Simulation summary

According to GGA-PBEsol, cadmium gallium selenide in P4̄2m, tetragonal has a volume of 25.3 Å³/atom. In experiments on CdGa2Se4 (I-4), the volume is 25.28 Å³/atom (diffraction).

According to GGA-PBEsol, Pt3Ag in P-6m2 has a density of states within about 0.2 eV of the Fermi level of 1.150 states/eV per atom, a mean Fermi velocity of 4.078 10⁵ m/s, a Drude plasma energy (mean over directions) of 7.005 eV, a Drude plasma energy (in the basal plane) of 7.782 eV, a Drude plasma energy (along c) of 5.107 eV and a resistivity times mean free path, ρλ (mean over directions) of 6.117 10⁻¹⁶ Ω m².

According to GGA-PBEsol, InGeSb₂ in R3̄m, rhombohedral has an elastic constant C13 of 53.12 GPa, an elastic constant C33 of 80.54 GPa, an elastic constant C44 of 38.99 GPa, a Poisson's ratio (Hill average) of 0.339, a longitudinal speed of sound in a polycrystal of 3.615 km/s and a transverse speed of sound in a polycrystal of 1.785 km/s.

At the HSE06 hybrid DFT level, L12 CoNi₃ shows an energy of formation of -0.04 eV/atom.

According to HISS, Cu₄CaAs₂ in R3̄m, rhombohedral has a volume of 16.2 Å³/atom.

At the r2SCAN meta-GGA level, OsMn₂Si in Pmmm, orthorhombic (+2.4% biaxial strain in the (100) plane) (remark: doubtful: the run may have ended in a false, metastable or unconverged electronic or spin state) shows a lowest optical phonon at the zone centre (negative if imaginary) of 60.61 cm⁻¹.

According to SevenNet-l3i5 (machine-learned potential), C40 vanadium disilicide (remark: without LO-TO splitting) has a top optical phonon of 397 cm-1.

At the GGA-PBEsol level, TlNa₂PO₄ in I4̄2m, tetragonal shows a mean electron mass of 0.65 m_e.

At the RPA@r²SCAN level, NbScB₂ in Amm2, orthorhombic shows an energy of formation of -0.65 eV/atom.

At the MACE-MPA-0 (machine-learned potential) level, Ir₄P₄Te₃S in R3, rhombohedral shows a volume of 18.2 Å³/atom.

At the WC level, vanadium monoselenide in P6₃/mmc, hexagonal (-2% uniaxial strain along [0001]) (remark: not the ground state) shows a net moment of 1.26 μB/atom.

At the SevenNet-0 (machine-learned potential) level, GeSi₃C₃Sn in Cm, monoclinic shows a shear modulus (Hill average) of 60.63 GPa, a Young's modulus (Hill average) of 160.3 GPa, a Poisson's ratio (Hill average) of 0.322, a Vickers hardness (empirical estimate) of 9.155 GPa, a longitudinal speed of sound in a polycrystal of 7.013 km/s and a transverse speed of sound in a polycrystal of 3.592 km/s.

At the B3LYP level, PbCd3Se3Te in Pmm2 (+3% biaxial strain in the (010) plane, other dimensions held) shows a theoretical smallest direct gap of 2.596 eV.

At the DFT-LDA level, Cd₂ZnSeTe₂ in P3m1, trigonal shows a lowest optical phonon at the zone centre (negative if imaginary) of 26.27 cm⁻¹.

At the MACE-MPA-0+D3(BJ) (machine-learned potential) level, ThSe₂Cl₂ in C2/m, monoclinic (+1.5% biaxial strain in the (001) plane) (remark: without LO-TO splitting) shows a top optical phonon of 242 cm-1.

At the LDA+U level, SnIn₂ZnN₄ in Pmm2, orthorhombic shows a volume of 14.0 Å³/atom.

At the SevenNet-l3i5 (machine-learned potential) level, chalcopyrite Ga₂SbAs (remark: without LO-TO splitting) shows a top optical phonon of 207 cm-1.

At the PET-OMAD-S (machine-learned potential) level, VMo4 in R-3m (remark: without LO-TO splitting) shows a top optical phonon of 248 cm-1.

According to SG4, Mo₅V₃ in P4/mmm, tetragonal (-1.5% biaxial strain in the (001) plane) has a density of states within about 0.2 eV of the Fermi level of 0.557 states/eV per atom, an energy relative to the unstrained cell of 10.23 meV/atom and a mean in-plane stress, positive in tension of -7.789 GPa.

According to PET-OMat-S (machine-learned potential), Fe₂As₂O₇ in C2/m, monoclinic (remark: doubtful: it relaxed to a cell whose proportions differ from the given one's by over 8%) has a volume of 12.8 Å³/atom.

At the SevenNet-0 (machine-learned potential) level, NiPt₂CoSi₂ in R3m, rhombohedral (+1.5% biaxial strain in the (0001) plane) (remark: doubtful: it relaxed to a cell whose proportions differ from the given one's by over 8%) shows an energy relative to the unstrained cell of 3.846 meV/atom and a mean in-plane stress, positive in tension of 3.030 GPa.

At the DFT-LDA level, RhVMo₂ in P4/mmm, tetragonal (on the lattice of Ta2VRh) shows a density of states within about 0.2 eV of the Fermi level of 1.167 states/eV per atom and a mean Fermi velocity of 2.808 10⁵ m/s.

According to GFN1-xTB (tight binding), SnGe in Pmna, orthorhombic (-1% uniaxial strain along [010]) has a volume of 28.2 Å³/atom.

At the HSE06 hybrid DFT level, AuPtBaGe₂ in I4̄m2, tetragonal (remark: without LO-TO splitting) shows a top optical phonon of 186 cm-1.

According to DFT-LDA, SnPbSeS in Pmm2, orthorhombic (remark: without LO-TO splitting) has a top optical phonon of 203 cm-1.

According to DFT-LDA, Al₃In₃P₂Sb₄ in P3m1, trigonal (at 3 GPa) has a theoretical band gap of 0.00 eV.

According to GGA-PBEsol, Ga₄InBSb₆ in P3m1, trigonal (remark: without LO-TO splitting) has a top optical phonon of 540 cm-1.

According to r²SCAN+rVV10, Bi2CrAlO6 in R3 has a mean electron mass of 0.44 m_e.

At the r2SCAN meta-GGA level, Pd₂Mn in Immm, orthorhombic (remark: not the ground state) shows a density of 9.848 g/cm³, a mean distance to the nearest neighbour of 2.692 Å, a lattice constant a of 2.875 Å, a lattice constant b of 3.579 Å, a lattice constant c of 8.777 Å and a mean distance from the Pd site to its 12 nearest neighbours of 2.787 Å.

At the SCAN+rVV10 level, Li3Hf2ZrSe6 in P-31m shows a density of states within about 0.4 eV of the Fermi level of 0.369 states/eV per atom and an energy of mixing from LiZrSe2 and LiHfSe2 in the P-3m1 structure of -1.258 meV/atom.

According to GGA-PBEsol, AlIn₅N₅As in P3m1, trigonal has a lowest optical phonon at the zone centre (negative if imaginary) of 23.97 cm⁻¹.

At the GGA-PBEsol level, Nb₄TiTaSi₄ in P4/m, tetragonal (+1% biaxial strain in the (001) plane) shows a volume of 15.6 Å³/atom.